1. LaYAl₂O₆ (I4̄2m, tetragonal), uniaxially strained by +1.6% along [100]: HSE06 hybrid DFT computed smallest direct gap 5.237 eV
2. γ-AgI: GW (G₀W₀@PBE) computed smallest direct gap 2.362 eV [experimental value: band gap = 2.8 eV (zincblende)]
3. ordered GeS₀.₂Te₀.₈ (I4/mmm, tetragonal), under 1.5 GPa pressure: DFT (PBE) (remark: doubtful: the gap is so narrow that the bands may be crossed or inverted) computed smallest direct gap 0.040 eV
4. Ba₂ZrSnO₆ (Fm3̄m, cubic), under 6 GPa pressure: r2SCAN meta-GGA computed smallest direct gap 5.218 eV [experimental value: BaZr0.5Sn0.5O3 (alloy, Pm-3m) at ambient pressure: band gap = 4.2 eV (UV-vis diffuse reflectance at room temperature)]
5. ordered MgS₀.₅Te₀.₅ (R3m, rhombohedral): RPBE computed smallest direct gap 1.588 eV
6. Hf3TiS8 (P-3m1): r2SCAN+rVV10 computed smallest direct gap 0.720 eV
7. trigonal Se, -0.8% biaxial strain parallel to (101̄0): HSE06 hybrid DFT computed smallest direct gap 1.214 eV [experimental value: unstrained Se (P3221): smallest direct gap = 1.95 eV (at an unstated temperature)]
8. ordered Hf₀.₅Zr₀.₅O₂ (P4̄m2, tetragonal), uniaxial ε_[001] = -1.5%, ε_⊥ = 0: GW (G₀W₀@PBE) computed smallest direct gap 5.829 eV
9. Ga5AlAs6 (Cm), +1.5% biaxial strain in the (001) plane: revPBE+D3 computed smallest direct gap 0.318 eV
10. InGaAlAs₃ (P3m1, trigonal), same cell size and shape as InGaAlP₃: HSEsol computed smallest direct gap 1.482 eV
11. ordered Zn₀.₇₅Hg₀.₂₅Se (Pm, monoclinic), -1.5% biaxial strain parallel to (010): DFT (PBEsol) computed smallest direct gap 0.548 eV
12. SnPbSTe (Pmn21): GW (G₀W₀@PBE) computed smallest direct gap 0.843 eV
13. CsReN₂F₂ (C2/c, monoclinic), uniaxially strained by -1% along [100]: vdW-DF-cx computed smallest direct gap 1.072 eV
14. ordered MgGe₀.₅Si₀.₅N₂ (Pc, monoclinic), uniaxially strained by -1.5% along [001]: DFT-LDA computed smallest direct gap 3.537 eV
15. Sc2GaN3 (P-3m1): PW91+SOC computed smallest direct gap 2.013 eV
16. Ba₂CaHf₃O₉ (P4/mmm, tetragonal): DFT (PBE) computed smallest direct gap 3.881 eV
17. CSiO₄ (P6̄m2, hexagonal): DFT (PBEsol) computed smallest direct gap 5.615 eV
18. SiO₂ (I4₁/amd, tetragonal): SCAN computed smallest direct gap 7.920 eV [experimental value: SiO2 (P42/mnm): optical gap = 8.75 eV (single crystal, 290 K, optical absorption threshold)]
19. ordered PbZr₀.₅Ti₀.₅O₃ (P4mm, tetragonal), uniaxially strained by +2% along [100]: r2SCAN meta-GGA computed smallest direct gap 2.551 eV
20. YScGa₄N₆ (Cm, monoclinic), +1.6% biaxial strain parallel to (100): B3LYP computed smallest direct gap 4.332 eV
21. ordered Sn₀.₅Ge₀.₅O₂ (Cmmm, orthorhombic), uniaxially strained by +2% along [001]: HSE06@PBE computed smallest direct gap 2.217 eV
22. InAlO₃ (R3c, rhombohedral), (0001) in-plane biaxial strain of +1.5%, no out-of-plane cell relaxation: PBE0@PBE computed smallest direct gap 4.332 eV
23. LiScCoH₅ (P4/nmm, tetragonal), +1.5% biaxial strain parallel to (001): HSE06 hybrid DFT (remark: doubtful: the step to a band edge, which was taken from another method's bands, may not hold here) computed smallest direct gap 1.251 eV
24. CdSnO₂ (P4mm, tetragonal), same cell size and shape as MgSnO₂: HSE06@PBE computed smallest direct gap 1.548 eV